Simulation summary

CuAl, slab model of the (10-10) surface, roughly 7 Å in thickness, a {211} face of the cubic parent, outermost copper substituted with silver | revPBE | N(E) within ~0.2 eV of E_F 0.302 states/eV per atom
KInS2 (R-3m), (11-20) surface, 3.9 Å film | LDA | IP 5.40 eV
ThCr2Si2-type Ru2BaAs2, (101) surface plane, slab thickness = 7.8 Å | LDA (remark: doubtful: it includes the strain energy of another functional's geometry) | surface energy 1.56 J m-2
Hg2K (Imma), (110) surface plane, slab thickness = 4.3 Å | PBEsol | electron work function 2.75 eV
Hg2ZnCdTe4 (I-42m) | PBE | Hill-averaged shear modulus G_H 17.17 GPa | Young's modulus (Voigt–Reuss–Hill average) 45.40 GPa | Γ-point frequency of the computational cell's topmost phonon branch 183.1 1/cm | mixing energy relative to HgZnTe2 and HgCdTe2 in the P-4m2 structure -0.475 meV/atom | polycrystalline Poisson's ratio ν (Hill average) 0.322 | longitudinal wave speed c_L in a polycrystal 3.134 km/s
SnS2 (I4_1/amd), indium-on-tin substitution (In(Sn)), 1/8 substitution | PBE | a-axis lattice constant 7.455 Å | lattice parameter c 10.59 Å | average distance from the dopant site to its 6 nearest neighbors 2.654 Å | relative change in mean atomic volume 0.338 %
zincblende BP (F-43m), (110) surface plane, slab thickness = 11.3 Å | WC | E_vac − E_CBM 5.15 eV
monoclinic GaAlO3 (C2/m) | LDA | calculated width of the largest electronic gap close to E_F 3.358 eV | calculated highest occupied to lowest unoccupied eigenvalue gap 3.358 eV [experimental value: GaAlO3 (alloy, R-3c): band gap 6.45 eV (film, XPS energy-loss onset)]
ZnPb3 (Pm-3m) | RPBE (remark: doubtful: the cell and its end members may not have kept one structure) | mixing enthalpy (reference states: Pb and Zn, both in space group Fm-3m) 144.7 meV/atom
TlScSe2 (R-3m), (11-20) surface plane, slab thickness = 7.8 Å | PBEsol | calculated energy band gap 1.27 eV
Y3ScIn2N6 (Pmmm), neutral N vacancy (next to 4 In and 2 Y), 24-atom cell, from the pure elements | PBEsol | formation energy E_f 1.34 eV
CdPbTe2 (R-3m), (11-20) surface plane, slab thickness = 4.5 Å | PBE | mean distance to the closest neighbouring atom 2.860 Å | film thickness t from the outermost nuclear positions 2.484 Å | separation of the closest pair of atoms 2.811 Å
Y2TaNbO8 (C2) | PBE | a-axis lattice constant 7.065 Å | unit-cell parameter b 11.07 Å | lattice parameter c 5.104 Å | conventional unit-cell parameter β 131.1 degrees
Fe2CoPd (P4/mmm) | SevenNet-l3i5 (machine-learned potential) (remark: doubtful: it relaxed to a cell whose proportions differ from the given one's by over 8%) | Hill-averaged shear modulus G_H 60.26 GPa | Young's modulus (Voigt–Reuss–Hill average) 159.2 GPa | second-order elastic constant C11 263.8 GPa | second-order elastic constant C12 36.43 GPa | second-order elastic constant C13 133.9 GPa | second-order elastic constant C33 203.2 GPa
Ga3In3As2P3Sb (Pm) | PET-OMat-S (machine-learned potential) | longitudinal wave speed c_L in a polycrystal 4.466 km/s | polycrystalline shear wave velocity 2.550 km/s | Debye temperature from elastic wave velocities 284.5 K
NbZr2CN2 (Imm2), (010) surface plane, slab thickness = 6.8 Å | PET-MAD-S 1.6 (machine-learned potential) | surface energy 1.48 J m-2
ordered Na0.5Li0.5H2N (Fdd2), (010) surface plane, slab thickness = 8.4 Å | HSEsol | calculated direct band gap 3.581 eV
PdS2 (Pbca), (010) surface plane, slab thickness = 8.4 Å | PBEsol | mean distance to the closest neighbouring atom 2.152 Å | film thickness t from the outermost nuclear positions 7.143 Å | separation of the closest pair of atoms 2.048 Å
SnSi2Ge3 (P3m1) | PET-OMAD-S (machine-learned potential) | Hill-averaged shear modulus G_H 35.61 GPa | Young's modulus (Voigt–Reuss–Hill average) 90.20 GPa | second-order elastic constant C11 117.0 GPa | second-order elastic constant C12 39.47 GPa | second-order elastic constant C13 34.69 GPa | second-order elastic constant C33 127.9 GPa
PtZnSn2 (P-3m1), (10-10) surface, 15.2 Å film | r2SCAN | N(E) within ~0.2 eV of E_F 0.390 states/eV per atom
ReNaO4 (I4_1/a), nitrogen-on-oxygen substitution (N(O)), dopant: N, 6.25% | SCAN | total spin magnetic moment of the cell 1 μB | highest spin moment of any atom 0.532 μB
ordered Sc0.5In0.25Al0.25N (P2/m), neutral indium-site vacancy (V(In)), 32-atom host supercell | r2SCAN | average outward breathing displacement of the defect's nearest neighbours 0.056 Å | maximum displacement of a host atom from its unrelaxed position 0.123 Å
SnSSe, nanosheet | HSE06@PBE | calculated energy band gap 1.61 eV
InYN2 (P4/mmm), (110) surface plane, slab thickness = 9.6 Å | PBE | surface energy 0.78 J m-2
Pd2CoMn (Pmmm), (110) surface plane, slab thickness = 6.7 Å | MACE-MPA-0 (machine-learned potential) | surface energy 1.49 J m-2
CoMnLi2As2 (P-4m2), (001) surface plane, slab thickness = 18.7 Å | PW91 (remark: doubtful) | electron work function 2.89 eV
SnNiO2Cl2 (Pmm2) | rev-vdW-DF2 | highest spin moment of any atom 1.503 μB
TiZrHfSe6 (Cm), nanosheet, 2-layer stack | PBE+D3(BJ) | electron work function 5.33 eV
ordered Cs0.5Rb0.5I (R-3m) | PBE | incompressibility 9 GPa
Hf3CN2 (P-3m1), (10-10) surface plane, slab thickness = 11.2 Å | PBE | surface energy 2.64 J m-2
NiPdGe2 (Pmn2_1) | PBE | N(E) within ~0.4 eV of E_F 0.336 states/eV per atom
ordered Na0.75Li0.25Br0.25Cl0.75 (R3m) | AM05 | calculated energy band gap 4.64 eV